Calculated properties

At the DFT-r2SCAN level, La3Ag3As4 (space group I-43d) shows a magnetic moment of 0.00 μB per atom.
At the DFT-r2SCAN level, Na$_{3}$Au$_{2}$Sn (space group Fd$\bar{3}$m, cubic) shows a formation energy of -0.28 eV per atom.
At the r²SCAN+rVV10 level, Zr3WN6 (space group Cmc21) shows a bulk modulus of 195 GPa.
According to DFT-r2SCAN, Ti3Ga3C5 (space group P63/mmc) has a magnetic moment of 0.00 μB per atom.
At the r²SCAN+rVV10 level, orthorhombic TaNi$_{3}$ shows a formation energy of -0.34 eV per atom.
According to DFT-r2SCAN, the (411) surface plane of tetragonal pentavanadium trisilicide has a work function of 4.28 eV.
According to r²SCAN+rVV10, AgAlSeS (space group I212121) has a magnetic moment of 0.00 μB per atom.
According to DFT-r2SCAN, the (10$\bar{1}$0) surface plane of Mg$_{7}$Ag$_{2}$ (space group P$\bar{3}$m1, trigonal) has a surface energy of 0.86 J/m².
At the DFT-PBEsol level, the (110) surface of Ti3IrN (space group Cmcm) shows a surface energy of 2.57 J/m².
According to r²SCAN+rVV10, Nd$_{4}$AsS$_{3}$ (space group I4/mmm, tetragonal) has a shear modulus of 48 GPa and a Young's modulus of 123 GPa.
According to r²SCAN+rVV10, YCd$_{3}$ (space group Cmcm, orthorhombic) has a magnetic moment of 0.00 μB per atom.
According to RPBE, the (100) surface plane of Ta$_{3}$MnRu$_{4}$ (space group P4/mmm, tetragonal) (remark: on the TaMnRu2 side of (100), O next to Ta, H to Mn, Ru and Ta) has an energy of H2O's fragments side by side in RPBE of -1.78 eV.
At the DFT-r2SCAN level, the (100) surface of SiN2 (space group Pa-3) shows a surface energy of 2.50 J/m².
According to G0W0 with the Bethe-Salpeter equation (from r²SCAN), Mg2TeO5 (space group C2/c) (remark: estimated for the indirect exciton, with the direct one at 4.94 eV) has a calculated optical gap by G0W0 and the Bethe-Salpeter equation of 4.80 eV.
According to r²SCAN+rVV10, Ba2ZnGe2OS6 (space group P-421m) has a volume of 24.7 Å³ per atom. In the lab, Ba2ZnGe2OS6 (P-421m) shows a volume of 24.96 Å³/atom (diffraction).
According to DFT-r2SCAN, the (010) surface plane of La$_{7}$Cu$_{16}$ZnO$_{32}$ (space group P1, triclinic) has a surface energy of 1.16 J/m².
According to r²SCAN+D4, laitakarite (Bi$_{4}$Se$_{3}$) has a volume of 30.9 Å³ per atom. In the lab, it shows a volume of 30.08 Å³/atom (diffraction).
According to DFT-HSE06, KNaGa$_{2}$O$_{4}$ (space group I$\bar{4}$, tetragonal) has a calculated least direct gap of 4.58 eV.
According to DFT-r2SCAN, the (110) surface plane of Sc$_{4}$TiN$_{5}$ (space group I4/mmm, tetragonal) has an adsorption energy of whole H2 in r2SCAN of -0.08 eV.
According to DFT-r2SCAN, Ti$_{2}$ReRu (space group P4/mmm, tetragonal) has a mean energy of a set of vacancies of 2.55 eV.
At the RPBE level, the (110) surface plane of half-Heusler NiZnSb shows an adsorption energy of CO by RPBE of -1.19 eV.
At the the study of a defect (r²SCAN, against HSE06's band edges, with one trapped carrier's self-interaction removed) level, antisite zinc on the indium sublattice ($\mathrm{Zn_{In}}$) in stannite CuZn$_{2}$InS$_{4}$ shows a defect's formation energy in mid-gap, under the growth that favours it of 0.15 eV.
At the DFT-r2SCAN level, La$_{2}$Pt$_{3}$Si (space group Pmc2$_{1}$, orthorhombic) shows a density of 11.56 g/cm³, an energy above competing phases of 68 meV/atom, a cohesive energy of 6.11 eV/atom and a states at Fermi level of 0.45 per eV per atom.
At the r²SCAN, against HSE06's band edges level, lithium at an interstitial site ($\mathrm{Li_{i}}$) in lutetium hafnate (space group C2/m, monoclinic) shows a defect's donor level, below the conduction-band bottom of 0.45 eV and a defect's deepest level, from the nearer band edge of 0.45 eV.
At the DFT-r2SCAN level, the (10$\bar{1}$1) surface plane of Hf$_{2}$Mn$_{3}$Ni (space group R$\bar{3}$m, rhombohedral) shows a surface energy of 2.05 J/m².
According to r²SCAN, initial state alone, Sc$_{2}$(SeO$_{3}$)(SeO$_{4}$)(TeO$_{3}$) (space group P2$_{1}$/c, monoclinic) (element: Se) has a mean initial-state estimate of the Se 3d5/2 binding energy of 55.56 eV and a range of the initial-state estimates of Se 3d5/2 over the sites of 1.29 eV.
According to DFT-r2SCAN, the (010) surface plane of copper(II) chromate (space group Cmcm, orthorhombic) has a surface energy of 0.28 J/m².
According to r²SCAN+rVV10, CdSn$_{2}$Te (space group I$\bar{4}$2d, tetragonal) has a volume of 36.0 Å³ per atom.
According to DFT-r2SCAN, the (10-1) surface of Sr4IrZn3 (space group Pm) has a surface energy of 0.56 J/m².
According to r²SCAN+rVV10, Au$_{6}$InAl$_{2}$ (space group I4/mmm, tetragonal) has a density of 14.61 g/cm³, an energy above competing phases of 38 meV/atom, a cohesive energy of 3.90 eV/atom and a states at Fermi level of 0.25 per eV per atom.
According to RPA, on RPBE's structures, the (001) surface of Re2Rh (space group Cmcm) (sites: 1) has an adsorption energy of OH in the RPA of -0.88 eV.
According to DFT-r2SCAN, strontium hexafluorosilicate (space group R$\bar{3}$, rhombohedral) has a shear modulus of 12 GPa and a Young's modulus of 28 GPa.